1. monoclinic Mg2CuAgAl2 [C2/m]: EAM (force field) maximum zone-centre vibrational frequency of the computational cell 353.9 1/cm, alloy formation enthalpy from the Imma parent compounds MgCuAl and MgAgAl 0.625 meV/atom
2. hexagonal B2Cl3I3 [P-6], at 0.5 GPa: DD-PBE0 theoretical VBM–CBM gap 4.99 eV
3. tetragonal Y2ScInN4 [P4/mmm], -1% biaxial strain in the (001) plane: HSE06 hybrid DFT volume 13.1 Å³ per atom
4. CaLaPdCu [F-43m]: r2SCAN meta-GGA λ 0.531, electronic mean free path ℓ at room temperature 4.763 nm
5. orthorhombic Nb [Fddd], at 9 GPa: PBEsol+DMFT largest long-lived d-shell local moment in the paramagnetic state 0.095 μB, largest instantaneous d-shell moment m_inst 1.728 μB, quasiparticle mass renormalization 1.105
6. Ti3Ir2NiGa2Al [Amm2]: DFT (PBEsol) enthalpy of formation -0.78 eV atom⁻¹
7. tetragonal Pt3Ni2Cu [P4/mmm]: r2SCAN meta-GGA (remark: doubtful) volume 13.3 Å³ per atom
8. monoclinic Hf2Pt2ZnHg [C2/m], +1.6% biaxial strain in the (001) plane, other dimensions held: r2SCAN meta-GGA DOS within ~0.2 eV of EF 0.354 states/eV per atom, E_strained − E_unstrained 10.05 meV/atom, mean biaxial stress (tension positive) 5.429 GPa
9. hexagonal BaCdCO3F2 [P63/m], on the lattice of BaZnCO3F2: DFT (PBEsol) (remark: without LO-TO splitting) top zone-centre optical mode 1480 1/cm
10. trigonal Cd3HgZn2Te6 [P3m1]: SCAN+rVV10 volume 32.1 Å³ per atom
11. orthorhombic HfSi2GeO8 [Immm]: DFT-LDA directional harmonic mean hole mass ⟨1/mh*⟩⁻¹ 1.508 m₀
12. VTi3C4 [I4/mmm]: rev-vdW-DF2 DOS within ~0.2 eV of EF 0.326 states/eV per atom
13. cinnabar (HgS) [P3221]: DFT (PBEsol) (remark: doubtful: two programs disagree under PBEsol) theoretical VBM–CBM gap 1.18 eV [lab value: band gap = 2.0 eV (hexagonal, 300 K)]
14. monoclinic Na2HgTe2 [P21/m]: r2SCAN meta-GGA DOS within ~0.2 eV of EF 0.300 states/eV per atom
15. orthorhombic Pt2CdZn [Pmmm]: DFT (PBEsol) volume 15.4 Å³ per atom [lab value: Pt2CdZn (P4/mmm): volume = 15.22 Å³/atom (diffraction)]
16. orthorhombic SnSi3 [Pmmn], -2.25% biaxial strain in the (010) plane, other dimensions held: DFT-LDA E_strained − E_unstrained 14.71 meV/atom, mean biaxial stress (tension positive) -4.699 GPa